Computed values

Formula & Symmetry & Functional & Remark & Result & measured \\
\hline
BiInS$_{3}$ & P2$_{1}$/m & HSE & - & calculated lowest direct bandgap 2.15 eV & BiInS3 (Pnma): band gap 1.3 eV (film, 500 nm, optical absorption) \\
Er2CuGe4O12 & P-1 & HSE & 4f levels left out & calculated lowest direct bandgap 4.50 eV; calculated fundamental gap including spin–orbit effects 4.43 eV & - \\
DyAlO$_{3}$ perovskite & - & r2SCAN0 & 4f levels left out & calculated lowest direct bandgap 8.66 eV & - \\
Sr$_{2}$Ti$_{3}$O$_{8}$ & C2/m & HSE & - & calculated lowest direct bandgap 4.67 eV & - \\
La$_{2}$GeH$_{2}$ & P$\bar{3}$m1 & HSE & - & calculated lowest direct bandgap 0.39 eV; calculated fundamental gap including spin–orbit effects 0.10 eV; crystal density 5.26 g/cm³; formation energy with respect to competing phases 116 meV atom⁻¹ & - \\
Ag$_{2}$BeSiTe$_{4}$ & I$\bar{4}$2m & HSEsol & - & calculated lowest direct bandgap 0.95 eV; calculated fundamental gap including spin–orbit effects 0.58 eV; crystal density 5.81 g/cm³; formation energy with respect to competing phases 61 meV atom⁻¹ & - \\
Ni2In-type CaF$_{2}$ & - & HSE & - & calculated lowest direct bandgap 8.41 eV & CaF2 (Fm-3m): smallest direct gap 12.1 eV (far-UV reflectance) \\
Ca2ZnAsN & P21/m & HSE06+D3 & - & calculated lowest direct bandgap 1.87 eV; crystal density 4.18 g/cm³; formation energy with respect to competing phases -20 meV atom⁻¹ & - \\
LuCuTe2 & P3m1 & r2SCANh & - & calculated lowest direct bandgap 2.32 eV; calculated fundamental gap including spin–orbit effects 1.17 eV; crystal density 7.46 g/cm³; formation energy with respect to competing phases 29 meV atom⁻¹ & - \\
Mg$_{2}$SnGeP$_{4}$ & I$\bar{4}$ & HSE & - & calculated lowest direct bandgap 2.25 eV; calculated fundamental gap including spin–orbit effects 2.23 eV & - \\
CaCu2O4 & I41/a & HSE & - & calculated lowest direct bandgap 2.33 eV; crystal density 5.01 g/cm³; formation energy with respect to competing phases 29 meV atom⁻¹ & - \\
CoAl$_{2}$O$_{4}$ spinel & - & HSE & - & calculated lowest direct bandgap 5.19 eV & CoAl2O4 (Fd-3m): band gap 3.9 eV (powder, nanostructure, diffuse reflectance) \\
AgCu$_{2}$SbS$_{4}$ & I$\bar{4}$ & HSE & - & calculated lowest direct bandgap 0.48 eV & - \\
LiNbO2 & P63/mmc & HSE & - & calculated lowest direct bandgap 2.40 eV & - \\
Gd5Y3O12 & I212121 & HSE & - & calculated lowest direct bandgap 5.33 eV; calculated fundamental gap including spin–orbit effects 5.28 eV & - \\
NaInSnSe$_{4}$ & I$\bar{4}$ & HSE & - & calculated lowest direct bandgap 2.53 eV; crystal density 4.17 g/cm³; formation energy with respect to competing phases 1 meV atom⁻¹ & - \\
KInSe$_{2}$ & I$\bar{4}$2d & HSE & - & calculated lowest direct bandgap 2.21 eV; calculated fundamental gap including spin–orbit effects 2.18 eV & KInSe2 (C2/c): band gap 2.71 eV (film, UV/visible spectroscopy) \\
wurtzite MgTe & P63mc & HSE & - & calculated lowest direct bandgap 3.32 eV; calculated fundamental gap including spin–orbit effects 3.03 eV & band gap 3.49 eV (β, wurtzite, direct) \\
Cs2NaHoCl6 & Fm-3m & HSE & 4f levels left out & calculated lowest direct bandgap 6.65 eV & - \\
Ca4PdO6 & R-3c & HSE & - & calculated lowest direct bandgap 3.59 eV & - \\
Ag2SiSeS2 & Cmc21 & HSE06+D3 & - & calculated lowest direct bandgap 2.48 eV; calculated fundamental gap including spin–orbit effects 2.26 eV; crystal density 4.94 g/cm³; formation energy with respect to competing phases 47 meV atom⁻¹ & - \\
ordered Mg$_{0.5}$Zn$_{0.5}$Se & Pmn2$_{1}$ & HSE & - & calculated lowest direct bandgap 2.98 eV & - \\
Ba5Ga6O14 & Cmc21 & HSE & - & calculated lowest direct bandgap 4.64 eV & - \\
AgGaTeSe & I2$_{1}$2$_{1}$2$_{1}$ & HSE & - & calculated lowest direct bandgap 1.33 eV & - \\